First-principles data

Q: What does HSE give for U2AsN2 in P-3m1?
A: The net magnetic moment is 0.60 μB per atom.

Q: What does GGA-PBEsol give for GaMn2Mo (110) in Fm-3m (8.2 Å thick)?
A: The net magnetic moment is 0.58 μB per atom.

Task: estimate the GGA-PBEsol result for Cs2OsCl6 in Fm-3m.
Answer: net magnetic moment 0.22 μB per atom

Q: What does HSE give for VZnO3 (001) in Pnma (10.1 Å thick)?
A: The net magnetic moment is 0.20 μB per atom.

Task: estimate the r²SCAN result for Cu3Pd3Cr in P6_3/m (remark: not the ground state).
Answer: net magnetic moment 0.58 μB per atom

Task: estimate the HSE result for MnPt2Fe in Cmmm.
Answer: net magnetic moment 2.11 μB per atom

Task: estimate the GGA-PBEsol result for the (10-10) surface of CrPdAs in P-62m (16.8 Å film).
Answer: net magnetic moment 1.00 μB per atom

Task: estimate the GGA-PBEsol result for CoPt3Cu5 in Fmm2.
Answer: net magnetic moment 0.28 μB per atom

Task: estimate the GGA-PBEsol result for Cr2LaSi2C in P4/mmm.
Answer: net magnetic moment 0.07 μB per atom

Q: What does GGA-PBEsol give for the (10-10) surface of AgCrTe2 in R-3m (4.5 Å film)?
A: The net magnetic moment is 0.77 μB per atom.

Task: estimate the HSE12s result for the (001) surface of VSi2O6 in C2/c (5.0 Å film).
Answer: net magnetic moment 0.11 μB per atom

Task: estimate the r²SCAN result for RuTl2Cl2Br4 (001) in C2/m (17.5 Å thick).
Answer: net magnetic moment 0.22 μB per atom

Task: estimate the GGA-PBEsol result for PtCo (001) in P4/nmm (7.2 Å thick) (remark: doubtful).
Answer: net magnetic moment 1.05 μB per atom

Task: estimate the GGA-PBEsol result for Mn2FePdCoNi in I4mm.
Answer: net magnetic moment 2.07 μB per atom

Task: estimate the HSE12 result for Ni5Co (110) in P4/mmm (6.9 Å thick) (remark: doubtful: the run may have ended in a false, metastable or unconverged electronic or spin state).
Answer: net magnetic moment 1.10 μB per atom

Q: What does TASK give for MnLaSbO6 in P312?
A: The net magnetic moment is 0.33 μB per atom.

Task: estimate the rVV10 result for VHf2Te6 in C2/m.
Answer: net magnetic moment 0.18 μB per atom

Task: estimate the HSE result for the (010) surface of BaFeN3 in C2/m (8.9 Å film).
Answer: net magnetic moment 0.30 μB per atom

As measured, TiErGe (P4/nmm) has a saturation moment per atom of 2.767 μB (polycrystal, in a saturating field, 2 K, magnetisation isotherm up to 7 T).
Q: What does r²SCAN give for TiErGe in P4/nmm?
A: The net magnetic moment is 1.16 μB per atom.

Q: What does GGA-PBEsol give for CoRuMnSi (110) in F-43m (6.1 Å thick)?
A: The net magnetic moment is 0.89 μB per atom.

Task: estimate the GGA-PBEsol result for FePdTe2 (11-20) in P-3m1 (8.0 Å thick).
Answer: net magnetic moment 0.27 μB per atom

Q: What does r²SCAN give for a (110) film of Sc2CoGa (about 9 Å thick) (remark: not the ground state)?
A: The net magnetic moment is 0.15 μB per atom.

Task: estimate the rVV10 result for a 2D sheet of VMgI4 in P2/m (2 ML).
Answer: net magnetic moment 0.50 μB per atom

Task: estimate the HSE result for a (11-20) slab of ReCsCl6 (roughly 14 angstroms thick, using the ordered phase's crystallographic axes, outermost chlorine atoms replaced by fluorine).
Answer: net magnetic moment 0.25 μB per atom

Task: estimate the GGA-PBEsol result for CoRu2Mo in P-6m2.
Answer: net magnetic moment 0.34 μB per atom

Task: estimate the r²SCAN result for Ni5Cr (110) in P4/mmm (8.6 Å thick) (remark: doubtful: the cells may be in different spin or electronic states, so their differences needn't come from the stated change).
Answer: net magnetic moment 1.05 μB per atom

Task: estimate the AM05 result for Ni4PdCo (11-20) in P3m1 (7.6 Å thick).
Answer: net magnetic moment 0.80 μB per atom

Q: What does r²SCAN+rVV10 give for Ni2Pt2CoMn (001) in P2/m (12.7 Å thick)?
A: The net magnetic moment is 1.35 μB per atom.

Task: estimate the AM05 result for Mn2CrSrF8 (100) in Cmmm (3.5 Å thick) (remark: not the ground state).
Answer: net magnetic moment 1.11 μB per atom

Q: What does GGA-PBEsol give for a (11-20) slab of In2AgNi2 (t ≈ 9 Å, outermost Ag atoms replaced with Co)?
A: The net magnetic moment is 0.16 μB per atom.

Q: What does r²SCAN give for Ni7Co4Fe in P-1?
A: The net magnetic moment is 1.27 μB per atom.

Q: What does HSE give for a (110) slab of ZnNi4 (~12 Å slab cut parallel to {210} of the cubic parent structure, with Pt occupying the outermost Ni sites)?
A: The net magnetic moment is 0.51 μB per atom.